First-principles data

tetragonal HfZrO₄ (I4₁/a), uniaxial strain ε = +0.5% along [001] by DFT (PBE) => volume 11.5 Å³ per atom
Rh2O3(II)-type In₂O₃ by PET-MAD-S 1.6 (machine-learned potential) => volume 12.3 Å³ per atom [expt.: In2O3 (R-3c): volume = 12.61 Å³/atom (diffraction)]
NbMoS3Se (P3m1), at 6 GPa by PBE+D3(BJ) => volume 17.0 Å³ per atom
rhombohedral CaZnO₂ (R3m), R3m atomic arrangement with 38% mixed pairs by SevenNet-0 (machine-learned potential) => volume 12.0 Å³ per atom